Formula, Symmetry, Case, Functional, Remark, Polycrystalline longitudinal elastic wave velocity v_l [km/s], Polycrystalline transverse sound velocity [km/s], Debye temperature derived from elastic moduli [K], measured
CuAl3, Pm-3m, -, EAM (force field), -, 6.383, 3.219, 430.3, -
Ge₃Si₇, Cm, -, LDA, -, 7.097, 4.232, 510.9, -
fluorite-type Al₂Cu, -, -, SevenNet-0 (machine-learned potential), -, 6.010, 2.766, 368.3, "Al2Cu (I4/mcm): Debye temperature 402 K (single crystal, from elastic constants, pulse-echo-overlap elastic constants at 4.2 K)"
Ga₄MgO₈Zn, F4̄3m, fixed MgZnAl₄O₈ cell, SevenNet-l3i5 (machine-learned potential), -, 7.641, 3.389, 532.8, -
BBiSc₃, Pm3̄m, -, PBE, "doubtful: differences from other cells or methods may come from unequal k-meshes, smearings or other settings", 5.280, 3.273, 391.8, -
B1 LaS, -, -, PET-OMAD-S (machine-learned potential), -, 4.947, 2.260, 260.4, "Debye temperature 276 K (calorimetric, low-temperature specific heat)"
half-Heusler TaFeSb, F-43m, -, MACE-MPA-0 (machine-learned potential), -, 5.237, 2.426, 315.3, -
spinel CdIn₂Se₄, -, -, PET-OMat-S (machine-learned potential), -, 3.519, 1.591, 176.4, -
L12 FeNi₃, Pm3̄m, -, SevenNet-0 (machine-learned potential), -, 5.323, 2.501, 376.4, "FeNi3 (phase not stated): Debye temperature 400 K (calorimetric, approximate value, specific heat)"
Hf₃N₄Zr, Pm3̄m, -, MACE-MPA-0 (machine-learned potential), -, 6.072, 3.235, 472.7, -
cubic double perovskite O₆Pb₂SbSc, -, -, SevenNet-0 (machine-learned potential), -, 5.466, 3.007, 416.9, -
Rh, -, -, GFN1-xTB (tight binding), -, 5.102, 2.722, 373.7, "longitudinal speed of sound 6.19 km/s, transverse speed of sound 3470 m/s, Debye temperature 480 K (low-temperature value)"
Ir, -, -, GFN1-xTB (tight binding), -, 4.147, 2.297, 307.3, "longitudinal speed of sound 5.38 km/s (298 K), transverse speed of sound 3050 m/s, or 3.05 km/s (fcc), Debye temperature 420 K (cubic)"
rock-salt SbY, -, -, CHGNet 0.3.0 (machine-learned potential), -, 3.402, 1.370, 148.6, -
fluorite CdF₂, Fm3̄m, -, SevenNet-0 (machine-learned potential), -, 4.339, 1.792, 252.0, "longitudinal speed of sound 4.829 km/s (fluorite, 295 K, Hill average of single-crystal constants, ultrasonic pulse), transverse speed of sound 2.26 km/s (fluorite, 295 K, Hill average of single-crystal constants, ultrasonic pulse), Debye temperature 321.9 K (fluorite, 295 K, from elastic constants, Hill average of single-crystal constants, ultrasonic pulse)"
Al₂BGaN₄, Fmm2, -, PET-MAD-S 1.6 (machine-learned potential), -, 9.611, 5.458, 855.8, -
C₄Hf₃Ta, Pm3̄m, -, MACE-MPA-0 (machine-learned potential), -, 6.821, 4.136, 591.8, -
Cd₂Zr, Fd3̄m, fixed ZrZn₂ cell, PET-OMat-S (machine-learned potential), -, 6.054, 3.053, 396.7, -
PdSnTi, F4̄3m, fixed HfPdSn cell, PET-MAD-S 1.6 (machine-learned potential), -, 4.549, 2.495, 300.1, -
AlHfPtZr, F4̄3m, -, PET-OMat-S (machine-learned potential), -, 3.362, 0.692, 89.15, -
rock-salt LaSb, Fm-3m, -, PBE, -, 3.845, 2.178, 220.3, Debye temperature 211 K
Au, Fm-3m, -, PET-OMAD-S (machine-learned potential), -, 3.089, 0.954, 126.0, "longitudinal speed of sound 3.24 km/s (293 K, hard-drawn), transverse speed of sound 1.2 km/s (approximate), Debye temperature 178 K (fcc, 298 K, calorimetric)"
zinc-blende HgSe, F-43m, -, Stillinger-Weber (force field), -, 3.050, 1.510, 165.9, Debye temperature 151 K
GeHfO₃, Pm3̄m, -, SevenNet-l3i5 (machine-learned potential), -, 5.986, 3.036, 423.7, -